Computed values

Experiment gives Si2W (I4/mmm) a highest zone-centre phonon of 450 cm⁻¹ (film, Raman scattering). beta-Si2W (-2.4% biaxial strain in the (0001) plane) was studied in PET-OMat-S (machine-learned potential) (remark: without LO-TO splitting), where its highest phonon wavenumber at q = 0 (without LO–TO splitting) equals 427 1/cm.
rock-salt ScSb in Fm-3m (+2% uniaxial strain along [001]) was studied in DFT (LDA) (remark: without LO-TO splitting), where its highest phonon wavenumber at q = 0 (without LO–TO splitting) equals 231 1/cm.
Within PET-OMat-S (machine-learned potential), Pb2Cd2SnTe5 in R3m (remark: without LO-TO splitting) is found to have a highest phonon wavenumber at q = 0 (without LO–TO splitting) of 127 1/cm.
BiCsO2 in C2/c (on the lattice of RbBiO2) was studied in AM05 (remark: without LO-TO splitting), where its highest phonon wavenumber at q = 0 (without LO–TO splitting) equals 517 1/cm.
Within DFT-PBE, CCu3Hg in Pm-3m (remark: without LO-TO splitting) is found to have a highest phonon wavenumber at q = 0 (without LO–TO splitting) of 549 1/cm.
Within DFT-PBEsol, Th2Al in I4/mcm (remark: without LO-TO splitting) is found to have a highest phonon wavenumber at q = 0 (without LO–TO splitting) of 288 1/cm.
BaTe3 in P-421m (+2.4% uniaxial strain along [100], other dimensions held) was studied in DFT-PBEsol (remark: without LO-TO splitting), where its highest phonon wavenumber at q = 0 (without LO–TO splitting) equals 143 1/cm.
Co4NiSi10 in C2/m was studied in MACE-MPA-0 (machine-learned potential) (remark: without LO-TO splitting), where its highest phonon wavenumber at q = 0 (without LO–TO splitting) equals 362 1/cm.
Within PET-OMat-S (machine-learned potential), a 2D slab of Br2Sn (remark: without LO-TO splitting) is found to have a highest phonon wavenumber at q = 0 (without LO–TO splitting) of 156 1/cm.
ReV2WZr2 in C2/m was studied in DFT-PBEsol (remark: without LO-TO splitting), where its highest phonon wavenumber at q = 0 (without LO–TO splitting) equals 340 1/cm.
Within PET-OMat-S (machine-learned potential), a 2D slab of Sb2SeTe2 (-0.5% biaxial strain in its plane) (remark: without LO-TO splitting) is found to have a highest phonon wavenumber at q = 0 (without LO–TO splitting) of 177 1/cm.
Within PET-OMAD-S (machine-learned potential), ordered K0.5Na0.5Cl in R-3m (remark: without LO-TO splitting) is found to have a highest phonon wavenumber at q = 0 (without LO–TO splitting) of 186 1/cm.